First-principles data

| Formula | Symmetry | Case | Method | Remark | Result | lab value |
|---|---|---|---|---|---|---|
| Ge2SiN4 | Cc | -1.5% biaxial strain in the (001) plane | PBEsol | doubtful | hole effective mass (harmonic mean over directions) 1.330 m_e; E_strain 7.486 meV/atom | - |
| GeBi3SbTe7 | P3m1 | - | r2SCAN+rVV10 | - | hole effective mass (harmonic mean over directions) 0.149 m_e | - |
| cubic PbCsBr3 | Pm-3m | - | LAK | - | hole effective mass (harmonic mean over directions) 0.209 m_e | PbCsBr3 (Pnma): hole mass = 0.26 m_e (angle-resolved photoelectron spectroscopy) |
| 51R-SiC | - | (0001)-plane biaxial strain: +2% | PBEsol | - | hole effective mass (harmonic mean over directions) 0.519 m_e; E_strain 14.38 meV/atom; mean in-plane stress σ∥ (positive = tensile) 11.00 GPa | unstrained SiC (phase not stated): hole mass = 1 m_e (mean value) |
| Al2GaScN4 | Pm | (001)-plane biaxial strain: +1.6% | LDA | - | hole effective mass (harmonic mean over directions) 3.082 m_e; E_strain 5.331 meV/atom; mean in-plane stress σ∥ (positive = tensile) 4.970 GPa | - |
| GaInS2 | R3m | - | r2SCAN+D3(BJ) | - | hole effective mass (harmonic mean over directions) 0.356 m_e | - |
| Zr2BiLiO6 | P4/mmm | - | mBJ | doubtful | hole effective mass (harmonic mean over directions) 1.984 m_e | - |
| FeBi2ScO6 | R3 | - | LDA+U | not the ground state | hole effective mass (harmonic mean over directions) 1.546 m_e; largest atomic spin magnetic moment 4.199 μ_B | - |
| AlGa3P3As | Cm | +1.5% strain applied along the [010] axis | PBEsol | - | hole effective mass (harmonic mean over directions) 0.197 m_e; E_strain 1.720 meV/atom; tension-positive uniaxial stress 1.869 GPa | - |
| monoclinic LaBO3 | - | - | mBJ | - | hole effective mass (harmonic mean over directions) 1.706 m_e | - |
| BaB2S4 | Cc | +2.4% (100) biaxial strain, out-of-plane dimension fixed | PBEsol+D3 | doubtful | hole effective mass (harmonic mean over directions) 1.452 m_e | - |
| AuNaCs2Cl6 | I4/mmm | external pressure of 1.5 GPa | PBE | doubtful | hole effective mass (harmonic mean over directions) 2.076 m_e | - |
| ZnCd5Te6 | P3m1 | (11-20)-plane biaxial strain: +1.5% | LDA | - | hole effective mass (harmonic mean over directions) 0.145 m_e; mean in-plane stress σ∥ (positive = tensile) 1.104 GPa | - |
| monoclinic HfO2 | P2_1/c | (001)-plane biaxial strain: -1% | PBE | doubtful | hole effective mass (harmonic mean over directions) 2.576 m_e | - |
| GaIn3P4 | R3m | +3% strain applied along the [0001] axis | r2SCAN | - | hole effective mass (harmonic mean over directions) 0.181 m_e | - |
| Ti3Ca2BaO9 | Cmmm | - | PBE | doubtful | hole effective mass (harmonic mean over directions) 1.191 m_e | - |